Within r2SCAN meta-GGA, hexagonal diamond elemental tin (No. 194) is found to have a mean atomic volume of 35.3 Å³ per atom. Experiment gives Sn (I41/amd) a volume of 27.06 Å³/atom (298 K, diffraction). AlInNSb (No. 160) was studied in SevenNet-l3i5 (machine-learned potential), where its mean atomic volume equals 22.3 Å³ per atom. Within MACE-MPA-0 (machine-learned potential), NiIrRu2 (No. 156) is found to have a mean atomic volume of 13.4 Å³ per atom. Ga2InP2As (No. 156) was studied in GFN1-xTB (tight binding), where its mean atomic volume equals 23.7 Å³ per atom. Within GGA-PBE, AlNaGe (No. 129) is found to have a mean atomic volume of 21.8 Å³ per atom. As measured, it has a volume of 21.46 Å³/atom (diffraction). Ca4S3O (Pm-3m) was studied in GGA-PBE, where its mean atomic volume equals 21.3 Å³ per atom. ordered Al0.25In0.75 (No. 221) was studied in PET-OMAD-S (machine-learned potential), where its mean atomic volume equals 23.5 Å³ per atom. Within PET-OMat-S (machine-learned potential), InB2N2P (No. 156) is found to have a mean atomic volume of 11.2 Å³ per atom. rock-salt lead(II) selenide (No. 225) was studied in r²SCAN+rVV10, where its mean atomic volume equals 28.9 Å³ per atom. Experimentally, it has a volume of 28.71 Å³/atom (diffraction). MgNaAs (No. 129) ((001) biaxial strain, ε = -2%) was studied in GGA-PBEsol, where its mean atomic volume equals 22.1 Å³ per atom. In experiments on unstrained MgNaAs (P4/nmm), the volume is 23.26 Å³/atom (diffraction). Within MACE-MPA-0 (machine-learned potential), hcp Zn (P63/mmc) is found to have a mean atomic volume of 15.2 Å³ per atom. When it is measured, the volume is 15.21 Å³/atom (diffraction). Within GGA-PBEsol, K4ClF3 (No. 221) is found to have a mean atomic volume of 22.3 Å³ per atom.